Computed values

crystal & symmetry & system & method & remark & result & experiment \\
\hline
B$_{8}$N$_{7}$Sb & Fmm2 & - & rev-vdW-DF2 & - & formation energy from the elements -0.41 eV/atom & - \\
SnWO$_{5}$ & Pm & - & PBE & - & lowest zone-center optical phonon frequency (negative if imaginary) -115.9 1/cm & - \\
GaAlP$_{2}$ & P3m1 & +0.8% uniaxial strain parallel to [0001] & PBE & without LO-TO splitting & maximum zone-center phonon frequency (no LO-TO splitting) 424 1/cm & - \\
hcp magnesium metal & - & -2.4% biaxial strain in (11-20), no Poisson relaxation & PBEsol & - & calculated energy gap 0.00 eV & unstrained Mg (P63/mmc): band gap 0 eV (a metal, no gap) \\
PbCaTi2O6 & I-42m & - & PBE+U & - & atomic volume 12.2 Å3/atom & - \\
niobium iron antimonide & F-43m & shear strain of +2.25% between the [001] and [110] directions & B3LYP & - & calculated energy gap 1.60 eV & unstrained NbFeSb (F-43m): band gap 0.41 eV (room-temperature FTIR reflectance) \\
RbGdTa$_{2}$O$_{7}$ & P4/mmm & - & PBE+U & - & a-axis lattice constant 3.892 Å; cell parameter along the c axis 11.28 Å & - \\
NbMoN$_{2}$ & P-3m1 & - & vdW-DF-cx & - & near-Fermi-level density of states (DOS, window half-width ≈ 0.2 eV) 0.401 states/eV per atom; average band velocity magnitude at E$_{F}$ 5.909 10⁵ m/s & - \\
cadmium(II) sulfide & P6$_{3}$/mmc & at p = 3 GPa & PET-MAD-S 1.6 (machine-learned potential) & - & H − H$_{WZ}$ 28.86 meV/atom & - \\
WTaSe$_{2}$Te$_{2}$ & P3m1 & at p = 2 GPa & rev-vdW-DF2 & - & near-Fermi-level density of states (DOS, window half-width ≈ 0.2 eV) 0.552 states/eV per atom & - \\
GeSi3O8 & C2 & at 9 GPa & GLLB-SC & - & calculated energy gap 7.97 eV & - \\
SbGaN$_{2}$ & R3m & - & RPBE & doubtful: the gap is so narrow that the bands may be crossed or inverted & calculated lowest direct band-gap energy E$_{dir}$ 0.507 eV & - \\
Mn$_{2}$FeNi$_{3}$ & Cmmm & - & PBE & - & net magnetization 0.81 μ_B/atom & - \\
2H-copper(I) gallium oxide & - & - & PBEsol+D3(BJ) & - & atomic volume 11.0 Å3/atom & CuGaO2 (R-3m): volume 11.32 Å³/atom (diffraction) \\
SnSi$_{2}$C$_{3}$ & I-4m2 & - & PET-OMat-S (machine-learned potential) & - & bulk elastic modulus 174 GPa & - \\
WSSe & P-3m1 & -2.4% uniaxial strain along [1-100] & PBE+D3(BJ) & - & mean transverse normal strain 0.408 % & - \\